DFT results

Compound	Symmetry	Case	Theory	Remark	Result	experimental value
SiGeO4	P1	at 4 GPa	WC	-	calculated smallest direct gap 4.541 eV	-
SrCaPBr	R3m	-	SCAN	doubtful: it includes the strain energy of another functional's geometry	energy of formation -1.8 eV per atom	-
P$_{8}$SeS$_{3}$	P1	-	rVV10	doubtful: the gap is so narrow that the bands may be inverted	mean electron mass 0.34 electron masses	-
Ca$_{2}$Cu$_{4}$Te$_{3}$Se	Cm	under an applied pressure of 6 GPa	hybrid DFT (HSE06)	-	longest distance from Cu to its first shell of neighbours 2.873 Å; change in volume -8.734 %	-
Pb2SeTe	P4/nmm	+2.4% biaxial strain in the (001) plane, other dimensions held	r2SCAN+rVV10	-	calculated band gap 0.8 eV	unstrained PbSe0.5Te0.5 (alloy, Fm-3m): band gap 0.3 eV (300 K, optical gap)
MnPd2PtO6	Cmmm	+0.75% biaxial strain in the (001) plane	DFT (PBEsol)	doubtful	energy relative to the unstrained cell 0.676 meV/atom; mean in-plane stress, positive in tension 1.072 GPa	-
In$_{3}$GaAl$_{2}$N$_{6}$	P3m1	biaxially strained by +2.4% in the (0001) plane	DFT (PBEsol)	without LO-TO splitting	top optical phonon 760 cm⁻¹	-
Pt3Au2Cu	P-3m1	-	DFT (PBEsol)	without LO-TO splitting	top optical phonon 245 cm⁻¹	-